Calculated properties

MgMnO2 (R-3m) by LDA (remark: not the ground state) → net moment 1.25 μB per atom
1T-hafnium disulphide, [1-100] axis strained uniaxially by +2% by PBE+D3(BJ) → mean electron mass 0.55 electron masses
clinoenstatite (magnesium metasilicate) by r2SCAN (remark: doubtful) → hole mass (harmonic mean over directions) 6.151 m_e
YNi2B2C (I4/mmm) by PBEsol → resistivity times mean free path, ρλ (along c) 13.12 10⁻¹⁶ Ω m²
M-yttrium tantalate (C2/c) by PBE → density 7.367 g/cm³, mean distance to the nearest neighbour 1.971 Å, lattice constant a 7.036 Å, lattice constant b 11.08 Å, lattice constant c 5.094 Å, β of the conventional cell 130.7 ° [observed: b = 10.922 Å (powder X-ray diffraction, on the paper's own axes); YTaO4 (phase not stated): density 7.5 g/cm³ (Nb-activated phosphor)]
cubic perovskite KTO by revPBE (remark: doubtful) → hole mass (harmonic mean over directions) 1.516 m_e
WTiS4 (Imma) by GFN1-xTB (tight binding) → density of states within about 0.4 eV of the Fermi level 0.999 states/eV per atom
Ca2Y2CBi2 (P-6m2) by PET-MAD-S 1.6 (machine-learned potential) → elastic constant C44 32.54 GPa